First-principles data

B1 uranium monoantimonide (001), 18.3 Å thick film by PBEsol+SOC → DOS within ~0.2 eV of E$_{F}$ 3.039 states/eV per atom, maximum local spin moment 2.128 Bohr magnetons, maximum on-site orbital magnetic moment (absolute value) 2.914 Bohr magnetons
rhombohedral IrPd$_{2}$Sn$_{4}$ in R-3m, No. 166 by HSE06 → DOS within ~0.2 eV of E$_{F}$ 0.283 states/eV per atom
rhombohedral Ti$_{2}$In$_{2}$N (11-20) in R-3m, No. 166, 10.9 Å thick film by HSE06 → DOS within ~0.2 eV of E$_{F}$ 0.422 states/eV per atom
Mg$_{3}$RhAg$_{2}$, thin film exposing the (101) face, about 9 Å thick, orientation given in the ordered crystal's axes, with gold in place of the outermost silver by r2SCAN → DOS within ~0.2 eV of E$_{F}$ 0.362 states/eV per atom
triclinic Au$_{4}$InSi (100) in P-1, No. 2, 8.9 Å thick film by r2SCAN (remark: doubtful: the cells may differ in a second way, such as a distortion that only some of them made, so their differences needn't come from the stated change) → DOS within ~0.2 eV of E$_{F}$ 0.329 states/eV per atom
rhombohedral Sc$_{4}$PtAu$_{2}$Zn (11-20) in R-3m, No. 166, 9.4 Å thick film by PBEsol → DOS within ~0.2 eV of E$_{F}$ 0.897 states/eV per atom
tetragonal TaV$_{2}$Fe$_{3}$ (110) in P4/mmm, No. 123, 9.9 Å thick film by HSE06 → DOS within ~0.2 eV of E$_{F}$ 0.419 states/eV per atom
Co in Fm-3m by r2SCAN → DOS within ~0.2 eV of E$_{F}$ 0.701 states/eV per atom, Fermi-surface average of v$_{F}$ 5.234 10⁵ m/s, spin polarisation near the Fermi level -64.90 %, maximum local spin moment 1.923 Bohr magnetons [observed: Co (cubic close-packed (fcc), nanocrystalline, Fm-3m): ordered moment = 1.8 μB (film, 21.6 nm, for Co, 300 K, SQUID magnetometry)]
tetragonal Hf$_{4}$NiSn (101) in P4/mcc, No. 124, 6.3 Å thick film by r²SCAN+rVV10 → DOS within ~0.2 eV of E$_{F}$ 0.948 states/eV per atom
monoclinic diniobium trioxide in C2/c, No. 15 by r2SCAN → DOS within ~0.2 eV of E$_{F}$ 0.233 states/eV per atom
hexagonal Y$_{2}$Ni$_{3}$Cu (10-10) in P6$_{3}$/mmc, No. 194, 8.8 Å thick film by PBEsol → DOS within ~0.2 eV of E$_{F}$ 0.718 states/eV per atom
Ni3Au2CuSn6 in P-31m, (10-10) surface, 18.3 Å film by r2SCAN → DOS within ~0.2 eV of E$_{F}$ 0.504 states/eV per atom
orthorhombic Hf$_{6}$CN$_{5}$ (010) in Cmmm, No. 65, 20.4 Å thick film by r²SCAN+rVV10+SOC → DOS within ~0.2 eV of E$_{F}$ 0.249 states/eV per atom
Zr3FeCu in C2/m, (100) surface, 11.8 Å film by PBEsol → DOS within ~0.2 eV of E$_{F}$ 0.981 states/eV per atom
rhombohedral discandium carbide (11-20) in R-3m, No. 166, 13.2 Å thick film by BEEF-vdW → DOS within ~0.2 eV of E$_{F}$ 0.792 states/eV per atom
trigonal In$_{2}$CuAu$_{3}$Sn$_{3}$ in P3m1, No. 156 by HSE06 → DOS within ~0.2 eV of E$_{F}$ 0.281 states/eV per atom
OsAl, thin film exposing the (110) face, ≈11 Å thick, Os → Ir substitution at the outermost Os sites by LDA → DOS within ~0.2 eV of E$_{F}$ 0.667 states/eV per atom
Ti2Rh6B in Fm-3m, (111) surface, 13.5 Å film by r2SCAN → DOS within ~0.2 eV of E$_{F}$ 0.777 states/eV per atom
ThCr2Si2-type ErFe2Ge2 in I4/mmm by HSE06 → DOS within ~0.2 eV of E$_{F}$ 0.242 states/eV per atom, spin polarisation near the Fermi level 9.44 %, maximum local spin moment 2.975 Bohr magnetons
tetragonal VSnO$_{4}$ (110) in I4$_{1}$md, No. 109, 6.9 Å thick film by r2SCAN → DOS within ~0.2 eV of E$_{F}$ 0.156 states/eV per atom, spin polarisation near the Fermi level 92.24 %, maximum local spin moment 1.345 Bohr magnetons
tetragonal ordered Mg$_{1.5}$Zn$_{0.5}$In (110) in P4/mmm, No. 123, 6.7 Å thick film by WC → DOS within ~0.2 eV of E$_{F}$ 0.390 states/eV per atom
hexagonal Mg$_{3}$YSc$_{3}$ (0001) in P6$_{3}$/m, No. 176, 7.8 Å thick film by HSE03 → DOS within ~0.2 eV of E$_{F}$ 1.481 states/eV per atom
MoAl, (100) film, about 8 Å thick, with Pt for the outermost Al by LDA → DOS within ~0.2 eV of E$_{F}$ 0.556 states/eV per atom
PdAg$_{4}$Sn, thin film exposing the (100) face, about 9 Å thick, orientation given in the ordered crystal's axes, with gold in place of the outermost silver by PBEsol (remark: doubtful) → DOS within ~0.2 eV of E$_{F}$ 0.263 states/eV per atom
tetragonal Y$_{2}$Pd$_{2}$In (100) in P4/mbm, No. 127, 15.3 Å thick film by HSE06 → DOS within ~0.2 eV of E$_{F}$ 0.467 states/eV per atom
Ti2WB2 in P4/mbm, (100) surface, 6.0 Å film by TM → DOS within ~0.2 eV of E$_{F}$ 0.691 states/eV per atom
orthorhombic Y$_{2}$ZrCo$_{2}$ (100) in Immm, No. 71, 7.5 Å thick film by optPBE-vdW → DOS within ~0.2 eV of E$_{F}$ 1.059 states/eV per atom
hexagonal HfPdAs in P-62m, No. 189 by PBEsol → DOS within ~0.2 eV of E$_{F}$ 0.594 states/eV per atom
La$_{8}$PdSn$_{2}$, thin film exposing the (001) face, about 13 Å thick, orientation given in the ordered crystal's axes, with lutetium in place of the outermost lanthanum by PBEsol → DOS within ~0.2 eV of E$_{F}$ 1.061 states/eV per atom
monoclinic MnAu$_{2}$Ag$_{6}$ (100) in C2/m, No. 12, 11.7 Å thick film by r²SCAN+rVV10 → DOS within ~0.2 eV of E$_{F}$ 0.315 states/eV per atom, spin polarisation near the Fermi level -9.25 %, maximum local spin moment 4.370 Bohr magnetons
tetragonal Sr$_{2}$CaAu$_{2}$ (101) in P4/mbm, No. 127, 11.8 Å thick film by HSE06 → DOS within ~0.2 eV of E$_{F}$ 0.551 states/eV per atom
ScNbGe, (001) film, about 7 Å thick (on the ordered crystal's own axes), with Sb for the outermost Sc by r2SCAN (remark: doubtful) → DOS within ~0.2 eV of E$_{F}$ 0.413 states/eV per atom